Na2Zn3O4 (C2/m) was studied in DFT-HSE06, where its computed min. direct gap equals 2.59 eV. LiGeSbO5 (P-1) was studied in DFT-r2SCAN, where its computed min. direct gap equals 3.27 eV. NaLaMg7As6 (P312) was studied in DFT-HSE06, where its computed min. direct gap equals 1.49 eV. Within DFT-HSE06, thallium cadmium fluoride (I4/mcm) is found to have a computed min. direct gap of 4.86 eV. Within r²SCAN+rVV10, Cd2AsCl (P-4m2) is found to have a computed min. direct gap of 1.10 eV. Within DFT-HSE06, potassium metavanadate (Pbcm) is found to have a computed min. direct gap of 4.66 eV. As measured, it has a band gap of 3.1 eV (powder, 295 K, diffuse reflectance). Within r²SCANh, delafossite CuGaO2 (R-3m) is found to have a computed min. direct gap of 3.35 eV, a crystallographic density Dx of 6.34 g cm⁻³ and an E_hull (compound itself excluded from the hull) of -20 meV/atom. In the lab, it shows a density of 6.034 g/cm³ (X-ray). In the lab, CuGaO2 (Pna21) shows a band gap of 1.47 eV (powder, diffuse reflectance absorption edge). Within DFT-HSE06, Ba2HfReO6 (P4/mmm) is found to have a computed min. direct gap of 2.96 eV and a crystallographic density Dx of 8.82 g cm⁻³.